Computed values

- Ga2PSb [P-4m2]: DD-PBE0 calculated VBM–CBM gap 0.56 eV
- AsBiLu2O8 [C2], (001) in-plane biaxial strain of -1.2%: HSE06 hybrid DFT calculated VBM–CBM gap 3.16 eV
- HfMgPtZn [F-43m], pressure: 10 GPa: HSE06 hybrid DFT calculated VBM–CBM gap 0.00 eV
- HgSTe3Zn3 [P3m1], (10-10) in-plane biaxial strain of +1.6%: MS2 calculated VBM–CBM gap 0.00 eV
- AgGaSn [Fmmm], on the lattice of CuGaSn: BEEF-vdW calculated VBM–CBM gap 0.00 eV
- rhombohedral KNbO3, +1% biaxial (10-10) strain at constant perpendicular cell length: HSE06 hybrid DFT calculated VBM–CBM gap 3.78 eV
- Cu2PdZn4 [I4/mmm]: HSE06 hybrid DFT calculated VBM–CBM gap 0.00 eV
- CdHg5S4Te2 [P3m1], uniaxially strained by +2% along [11-20]: r2SCAN meta-GGA calculated VBM–CBM gap 0.00 eV
- AsCd2Cs4Mg2P3 [Fmm2]: GGA-PBEsol calculated VBM–CBM gap 0.79 eV
- GeVW [P-62m]: r2SCAN meta-GGA calculated VBM–CBM gap 0.00 eV
- Pt3Ta2 [I4/mmm]: HSE06 hybrid DFT calculated VBM–CBM gap 0.00 eV
- K4CdBi2 [R-3m]: M06-2X calculated VBM–CBM gap 2.44 eV
- AlGaN4Sc2 [C2/m], +2.4% biaxial (001) strain at constant perpendicular cell length: DD-r²SCANH calculated VBM–CBM gap 2.52 eV
- Cd2SiSnSr [I4mm]: GGA-PBEsol calculated VBM–CBM gap 0.00 eV
- CrGe [P213], +1.5% biaxial strain in the (001) plane: MS-PBEl calculated VBM–CBM gap 0.00 eV
- Ga2In6Mn [P-62m]: HSE06 hybrid DFT calculated VBM–CBM gap 0.00 eV
- BaSrIn2Al2 [P4mm]: HSE06 hybrid DFT calculated VBM–CBM gap 0.00 eV
- In2AlBAs4 [Amm2], on the lattice of In2AlBP4: HISS calculated VBM–CBM gap 0.78 eV
- β-PtO2 [Pnnm], -4.5% uniaxial strain along [001], other dimensions held: DD-r²SCANH calculated VBM–CBM gap 1.72 eV; vs experiment: PtO2 (P-3m1): band gap = 1.8 eV (nanostructure, quoted from Jin et al.)
- ZrScSb [P4/nmm]: HSE06 hybrid DFT calculated VBM–CBM gap 0.00 eV
- PbSSeSn [R3m], pressure: 0.5 GPa: HSE06 hybrid DFT calculated VBM–CBM gap 0.31 eV
- CV2 [P-3m1], +1.8% shear, axes [0001] and [1-100]: HSE06 hybrid DFT calculated VBM–CBM gap 0.00 eV; vs experiment: unstrained VC0.5 (alloy, orthorhombic, Pbcn): band gap = 0 eV (a metal, no gap)
- MgSe3Si [R-3]: DFT-LDA calculated VBM–CBM gap 0.76 eV
- BeSeTe4Zn4 [Imm2]: HSE06 hybrid DFT calculated VBM–CBM gap 2.31 eV
- GaInNb [Cmcm]: HSE06 hybrid DFT calculated VBM–CBM gap 0.00 eV
- Cd5MgSe4Te2 [P3m1]: HSE06 hybrid DFT calculated VBM–CBM gap 1.06 eV
- MgN2Ti [R-3m], lattice fixed to that of MgZrN2: B1WC calculated VBM–CBM gap 1.63 eV
- Br3Cd2Cl3 [C2]: evGW0@r²SCAN calculated VBM–CBM gap 5.69 eV
- PbPtSeTe [Amm2]: HISS calculated VBM–CBM gap 0.00 eV
- Ge2HfO8Sn [Cmmm]: r²SCAN0 calculated VBM–CBM gap 4.89 eV
- CsF2Fr2H [C2/m]: r2SCAN meta-GGA calculated VBM–CBM gap 3.17 eV
- rhombohedral MoS2, (0001) in-plane biaxial strain of -1.6%: HSE06+D3(BJ) calculated VBM–CBM gap 1.55 eV